First-principles data

Compound, Symmetry, Case, experiment, Method, Remark, Result
orthorhombic Ni3Fe3Mn2, "Pmm2, no. 25", -, -, PET-OMat-S (machine-learned potential), -, bulk modulus 102 GPa
Ta3Nb3Br16, Cm, +1% biaxial strain in the (001) plane, -, PBE+D3(BJ), -, E(ε) − E(0) 1.781 meV per atom; ⟨σ∥⟩ (tension positive) 1.208 GPa
monoclinic ordered Ge0.25Si0.75O2, "C2, no. 5", -1.6% (001) biaxial strain, -, rigid-ion Morse (force field), -, mean atomic volume 13.9 Å^3/atom
monoclinic ordered PdNiGe0.5Si1.5, "Pm, no. 6", -1.5% (001) biaxial strain, -, GGA-PBE, -, unit-cell edge length a 5.398 Å; unit cell dimension b 3.398 Å; cell length c 6.063 Å; density ρ 7.272 g/cm3; average nearest-neighbour interatomic distance 2.354 Å; min. Ge–1NN distance 2.415 Å
orthorhombic ordered Ge0.375Si0.625, "Amm2, no. 38", uniaxial [010] strain of -1.6%, -, r²SCAN, without LO-TO splitting, maximum zone-center phonon frequency (no LO-TO splitting) 486 cm^-1
orthorhombic perovskite NbKO3, -, +2% (100) biaxial strain, -, GW (G0W0 from LDA), -, theoretical band-gap energy 3.83 eV
trigonal SnTiS4, "P3m1, no. 156", -, -, PBE+D3(BJ), -, effective mass of electrons 0.77 m_e
tetragonal FeMnCr4B4, "P4/m, no. 83", constrained to the Mo4MnFeB4 lattice, -, GGA-PBEsol, -, theoretical band-gap energy 0.00 eV
monoclinic CoMgO2, "Cm, no. 8", -1% (100) biaxial strain, -, GGA-PBE, -, unit-cell edge length a 5.716 Å; unit cell dimension b 3.242 Å; cell length c 5.103 Å; density ρ 4.048 g/cm3; average nearest-neighbour interatomic distance 1.954 Å; min. Co–1NN distance 1.950 Å
Cs2PtC2, P-3m1, -, -, r2SCAN+rVV10, -, E_form -0.20 eV per atom
monoclinic LaB3O6, "C2/c, no. 15", +1.2% (001) biaxial strain, -, GGA-PBEsol, -, longest O bond length in the first coordination shell 1.491 Å; εzz (z normal to the (001) plane) -1.181 %
zinc-blende CdTe, "F-43m, no. 216", -, volume 34.01 Å³/atom (diffraction), GGA-PBE, -, mean atomic volume 35.9 Å^3/atom
cubic BAs, F-43m, -, band gap 1.82 eV (zincblende), r²SCAN, -, theoretical band-gap energy 1.38 eV
FeSi-type RuSi, -, -, -, SevenNet-l3i5 (machine-learned potential), -, mean atomic volume 13.4 Å^3/atom
orthorhombic Ag3Ru, "Cmmm, no. 65", -, -, GGA-PBEsol, -, electronic density of states near the Fermi level (within about 0.2 eV) 0.758 states/eV per atom; ⟨vF⟩ 4.554 10⁵ m/s; spin polarisation near the Fermi level -8.67 %; largest on-site spin moment 0.697 μB
orthorhombic Bi2La, "Cmce, no. 64", +2% biaxial (010) strain at constant perpendicular cell length, -, GGA-PBEsol, -, average nearest-neighbour interatomic distance 3.198 Å; min. La–1NN distance 3.275 Å; longest La bond length in the first coordination shell 3.567 Å
B2 ZrPd, Pm-3m, -, -, GGA-PBE, -, mean atomic volume 18.8 Å^3/atom
tetragonal SnO2, "I4/m, no. 87", -, SnO2 (P42/mnm): volume 11.92 Å³/atom (diffraction), vdW-DF-cx, -, mean atomic volume 15.7 Å^3/atom
orthorhombic ordered SnHf0.5Ti0.5O3, "Amm2, no. 38", -, -, MACE-MPA-0 (machine-learned potential), -, lowest ω_opt(Γ) (< 0 if imaginary) -71.62 cm^-1
rhombohedral Ga2InLuO6, "R3, no. 146", +0.8% (0001) biaxial strain, -, GGA-PBEsol, -, εzz (z normal to the (0001) plane) -0.698 %
tetragonal CoCaCO2, "P4/mmm, no. 123", -, -, GGA-PBE, -, electronic density of states near the Fermi level (within about 0.2 eV) 0.625 states/eV per atom; spin polarisation near the Fermi level -22.06 %; largest on-site spin moment 0.318 μB
L12 TaCo3, Pm-3m, -, "density 12.25 g/cm³ (α, Cu3Au type, X-ray density, metastable phase, X-ray diffraction), a = 3.647 Å (α, fcc)", GGA-PBEsol, -, density ρ 12.87 g/cm3; average nearest-neighbour interatomic distance 2.537 Å; unit-cell edge length a 3.588 Å; ⟨d⟩ from the Ta site to its 12 NNs 2.537 Å
rhombohedral ordered Si0.5Ge0.5, "R3m, no. 160", -, "Si0.5Ge0.5 (alloy, amorphous): optical gap 1.45 eV (film, hydrogenated a-Si,Ge:H, about 50 at.% Ge, glow discharge, Tauc plot)", revTPSS, -, theoretical band-gap energy 0.32 eV
trigonal In6P5As, "P3m1, no. 156", -, -, HSE06@PBE, -, theoretical lowest direct bandgap 1.013 eV